We ran r²SCAN on Pd₃CaP₂ (C2/m, No. 12) and found that its formation energy is -0.83 eV per atom.
When hexagonal InSc₃ is calculated with r²SCAN, the net magnetic moment is 0.47 μB per atom. When it is measured, the saturation moment per atom is 0.038 μB (approximate).
We ran r²SCAN on GaPt₆Nb (Fm-3m, No. 225) and found that its net magnetic moment is 0.00 μB per atom.
When Ga₃PtY₂ (Cm, No. 8) is calculated with r²SCAN, the volume is 19.9 Å³ per atom.
We ran r2SCAN+rVV10 on the (213) face of Cu₂AgSbTe₄ (I-42m, No. 121) and found that its surface energy is 0.45 J/m².
We ran r2SCAN+rVV10 on Hf(CN₂)₂ (hafnium carbodiimide) (Pbcn, No. 60) and found that its volume is 15.1 Å³ per atom.
We ran PBEsol on Pd₄Nb₅As₄ (I4/m, No. 87) and found that its net magnetic moment is 0.00 μB per atom.
We ran r²SCAN on the (10-17) face of InScTe₃ (R3m, No. 160) and found that its surface energy is 0.38 J/m².
When Mn₃KO₆ (C2/m, No. 12) is calculated with r2SCAN+U, the volume is 14.2 Å³ per atom.
We ran r²SCAN on the (0001) face of InZr₄C₃ (P6₃/mmc, No. 194) and found that its surface energy is 1.75 J/m².
We ran r²SCAN on Mn4Co5Ga (P4/mmm) and found that its largest atomic moment is 3.15 μB, its magnetisation is 0.00 T, its size of the spin polarisation at Fermi level is 0.00 % and its lead of parallel spins over the best other order is -6.1 meV per magnetic atom.
We ran r2SCAN+rVV10 on the (12-30) face of BI₃ (boron triiodide) (P6₃/m, No. 176) and found that its surface energy is 0.14 J/m².
When NiTh₃Si₂ (Pnma, No. 62) is calculated with r²SCAN, the volume is 23.4 Å³ per atom.
When Sr₃B₂S₆ (C2/c, No. 15) is calculated with r2SCAN+rVV10, the volume is 23.0 Å³ per atom. Experimentally, it has a volume of 23.05 Å³/atom (diffraction).
When Bi₃LaS₆ (P2₁/m, No. 11) is calculated with r2SCAN+rVV10, the volume is 26.0 Å³ per atom.
When stannite ZnCu₂SiTe₄ is calculated with AFQMC on cohesion (with the RPA's size correction), the cohesive energy by AFQMC is 3.13 eV per atom and the share of the cohesive energy that comes from correlation is 54 %.
We ran r²SCAN on the (110) surface of Fe3Zn5 (Cmmm) and found that its work function is 4.45 eV.
We ran r2SCAN+U on MnK₄F₆ (R-3c, No. 167) and found that its bulk modulus is 36 GPa.
When Ca2Sb2O7 (Imma) is calculated with r²SCAN, the net magnetic moment is 0.00 μB per atom.
We ran r2SCAN+rVV10 on the (10-12) face of Sc₃GeN₂ (P6₃/mmc, No. 194) and found that its work function is 3.22 eV.
When AgBi3S5 (C2/m) is calculated with HSE06, the volume is 25.2 Å³ per atom. Measurements on AgBi3S5 (C2/m) find a volume of 24.46 Å³/atom (diffraction).
When the (221) surface of V3B2 (P4/mbm) is calculated with r²SCAN, the surface energy is 3.87 J/m².
We ran r²SCAN on Sc3Ni3Al (Cmcm) and found that its net magnetic moment is 0.00 μB per atom.
We ran r²SCAN on HfP₂ (hafnium diphosphide) (Pnma, No. 62) and found that its density is 8.11 g/cm³, its energy above competing phases is 6 meV/atom, its cohesive energy is 5.39 eV/atom and its states at Fermi level is 0.11 per eV per atom. In experiments on it, the density is 8.165 g/cm³ (X-ray).